First-principles data

## Be2ZnCd3SSe5 (P3m1)
PET-OMAD-S (machine-learned potential) results
remark: without LO-TO splitting
highest zone-center phonon frequency: 532 cm-1

## B2NP (R3m), +2% biaxial strain in the (0001) plane
PET-MAD-S 1.6 (machine-learned potential) results
remark: without LO-TO splitting
highest zone-center phonon frequency: 1004 cm-1

## In2TeSe, sheet, +2% uniaxial strain in its plane, at right angles to a shortest lattice vector, other dimensions held
SevenNet-l3i5 (machine-learned potential) results
remark: without LO-TO splitting
highest zone-center phonon frequency: 192 cm-1

## BP, sheet
r²SCAN+D3(BJ) results
remark: without LO-TO splitting
highest zone-center phonon frequency: 982 cm-1

## HfO2 (P42/nmc), -2.4% biaxial strain in the (100) plane
GGA-PBEsol results
remark: without LO-TO splitting
highest zone-center phonon frequency: 702 cm-1
lab value: unstrained HfO2 (monoclinic, P21/c): highest zone-centre phonon 774 cm⁻¹ (highest Raman-active mode, Raman spectroscopy)

## In2Ga3AlP6 (P3m1)
SevenNet-0+D3(BJ) (machine-learned potential) results
remark: without LO-TO splitting
highest zone-center phonon frequency: 400 cm-1

## zinc-blende Si0.5Ge0.5 (F-43m)
GFN1-xTB (tight binding) results
remark: without LO-TO splitting
highest zone-center phonon frequency: 332 cm-1
lab value: Si0.5Ge0.5 (diamond-type random alloy, Fd-3m): highest zone-centre phonon 490 cm⁻¹ (film, 300 K, Raman scattering)

## NiCu2 (I4/mmm), +0.8% (001) biaxial strain
PET-MAD-S 1.6 (machine-learned potential) results
remark: without LO-TO splitting
highest zone-center phonon frequency: 251 cm-1